With PET-OMAD-S (machine-learned potential), we obtain for A15 triniobium aluminide (pressurized to 3 GPa) a cell volume per atom of 16.7 Å³/atom. Calculations on FeIr3 (space group P63/mmc, No. 194) with PBEsol (remark: not the ground state) yield a D(E) averaged from about 0.2 eV below to about 0.2 eV above EF of 1.233 states/eV per atom, a spin polarization around the Fermi energy of 43.75 % and a max. atomic spin moment ms of 2.349 μ_B. Calculations on Pt5S (space group C2/m) with HISS yield a cell volume per atom of 15.3 Å³/atom. Calculations on nickel ditelluride (space group Cmcm, No. 63) with PET-OMat-S (machine-learned potential) (remark: doubtful: it includes the strain energy of another functional's geometry) yield a ΔE (vs. R-3m phase) of 14.66 meV per atom. With BEEF-vdW, we obtain for tantalum(IV) telluride (space group R-3m, No. 166) a calculated E_gap of 0.00 eV. As measured, TaTe2 (C2/m) has a band gap of 0 eV (metallic, no gap). With HSE06, we obtain for CuInSe2 (space group C2/m) a D(E) averaged from about 0.4 eV below to about 0.4 eV above EF of 0.225 states/eV per atom. With PET-OMAD-S (machine-learned potential), we obtain for La5ZnPb3 (space group P63/mcm, No. 193) ((0001) in-plane biaxial strain of -1.6%) a total energy per atom referenced to zero strain of 4.740 meV per atom and a half-trace of the in-plane stress tensor (compression negative) of -1.579 GPa. Calculations on cubic Laves phase Mg2Gd with rSCAN (remark: doubtful: it includes the strain energy of another functional's geometry) yield an enthalpy of formation of -0.10 eV atom⁻¹. With PBEsol, we obtain for SrAu3Ni2 (space group P6/mmm, No. 191) an elastic stiffness c13 of 95.64 GPa, an elastic stiffness c33 of 213.7 GPa, an elastic stiffness c44 of 61.13 GPa, a max. atomic spin moment ms of 0.120 μ_B, a Poisson's ratio (Hill) of 0.317 and an isotropic aggregate VP of 3.975 km/s. Calculations on AgTl5 (space group I4/mcm, No. 140) with r²SCAN yield a lowest zone-centre optic mode frequency (negative when imaginary) of 16.75 cm-1. With PBEsol, we obtain for ordered Al0.75Ga0.25N (space group P3m1, No. 156) a cell volume per atom of 10.7 Å³/atom. With r²SCAN+rVV10, we obtain for PbHg4S3Se2 (space group Imm2, No. 44) a calculated direct gap Eg,dir of 0.314 eV. Calculations on Mg3HfTi2Ag6 (space group Cmmm, No. 65) (+2% [100] uniaxial strain, lateral dimensions fixed) with PBEsol yield a total magnetic moment per atom of 0.20 μB/atom. Calculations on ordered Hf0.8Ti0.2S0.2Se1.8 (space group P3m1, No. 156) with HSE06 yield a calculated E_gap of 0.81 eV. With PBEsol, we obtain for Hf2TiSiC4 (space group P3m1, No. 156) (P3m1-ordered, unlike-pair fraction 10%) a cell volume per atom of 13.6 Å³/atom. Calculations on BaCa2Cu2Ga2 (space group R-3m) with r²SCAN yield a cell volume per atom of 26.8 Å³/atom. Calculations on HfSn3S5Te3 (space group P3m1, No. 156) with mBEEF yield a D(E) averaged from about 0.4 eV below to about 0.4 eV above EF of 0.219 states/eV per atom. Calculations on Mn2NiIn3 (space group P4/mmm, No. 123) with r²SCAN yield a total magnetic moment per atom of 1.13 μB/atom. With HLE17, we obtain for AlWTiHf2N5 (space group Imm2, No. 44) (+2% [010] uniaxial strain) a D(E) averaged from about 0.2 eV below to about 0.2 eV above EF of 0.440 states/eV per atom. Calculations on Yb4SiSe3 (space group P2/c, No. 13) with HSE06 (remark: doubtful: it includes the strain energy of another functional's geometry) yield a relative energy vs. I4/mmm ordering of -23.23 meV per atom. Calculations on Cu2HfSSe2 (space group C2/m) with WC yield an enthalpy of formation of -0.80 eV atom⁻¹. With PET-OMat-S (machine-learned potential), we obtain for Ti8Ni3Ag (space group P4/mmm, No. 123) an enthalpy of formation of -0.25 eV atom⁻¹. With PBEsol, we obtain for ordered Ba0.5Ca0.5Rh2In (space group P2/m, No. 10) an enthalpy of formation of -0.26 eV atom⁻¹. With r²SCAN, we obtain for BaAl2ZrO6 (space group P4/mmm) (at 10 GPa) a length of lattice vector a of 3.692 Å, a lattice parameter c of 7.347 Å, a mass per unit volume of 6.276 g/cm^3, a mean nearest-neighbour (NN) spacing of 1.972 Å, a shortest Zr nearest-neighbour distance of 2.424 Å and a largest Zr–ligand distance in the first coordination shell of 2.611 Å.